Formula	Symmetry	System	Functional	Calculated band gap [eV]	observed
ScInAl2N4	P-4m2, tetragonal	-2.4% isotropic strain within the (100) plane	DSH	3.46	-
Mn3FeNi2	P4/mmm, tetragonal	+1.5% isotropic strain within the (110) plane	GGA-PBEsol	0.00	-
barium disulfide (BaS2)	I4/mcm, tetragonal	-	HSE	2.35	BaS2 (C2/c): band gap = 2.72 eV (nanostructure, diffuse reflectance)
orthorhombic zinc germanium nitride	-	+2% uniaxial strain parallel to [100]	Hartree-Fock	10.96	unstrained ZnGeN2 (Pna21): band gap = 3.4 eV (direct)
Hf3SnSe8	P-3m1, trigonal	-	r2SCAN+rVV10	0.00	-
AuInTe2	P1, triclinic	-	HSE	1.60	-
Sr2PdH4	I4/mmm, tetragonal	in the Ca2PdH4 lattice	HSE	1.46	-
ZrNbGe2Sb2	P4mm	-3% biaxial strain in the (001) plane, other dimensions held	HSE	0.00	-
arsenic telluride (As2Te3)	C2/m, monoclinic	-	LDA (VWN)	0.21	As2Te3 (amorphous): optical gap = 0.82 eV (298 K, Tauc gap)
8H-SiC	P63mc	-	HSE	2.66	band gap = 2.86 eV (8H, indirect, exciton gap)
Ti3TaRu4	P4/mmm, tetragonal	-	HSE	0.00	-
Rb2TeBr6	I4/m	-	DD-RSH-CAM+SOC	3.45	Rb2TeBr6 (Fm-3m): band gap = 2.19 eV (experimental optical value tabulated in a review)
Ca2SnPtO6	C2/m, monoclinic	-	TPSSh	2.60	-
SrBaNI	P-6m2, hexagonal	-	TASK	2.65	-
CaCdAg4S4	C2/m	-	DD-RSH-CAM	1.10	-
V2MoTe6	C2/m, monoclinic	-2.25% axial strain along [010] at fixed cross-section	HISS	0.00	-
SrO	P63/mmc	-	DD-PBE0	5.47	SrO (Fm-3m): band gap = 5.8 eV
Sr2TiO3F2	P4/nmm	-	HSE	3.95	band gap = 3.36 eV (powder, 295 K, diffuse reflectance)
IrAgCu2Al4	Cmm2, orthorhombic	-	r2SCAN+SOC	0.00	-
SrTi2Ir3	P4/mmm, tetragonal	-	r²SCAN	0.00	-
TaHfV2N4	Pmm2	-	optPBE-vdW	0.00	-
Ga3PAs2	Imm2, orthorhombic	in the In3PAs2 lattice	r²SCAN	0.00	-
Ga2AlAs3	I-4m2	at 0.5 GPa	TASK	2.08	-
Ti2Mo2N3	I4/mmm	-	HSEsol	0.00	-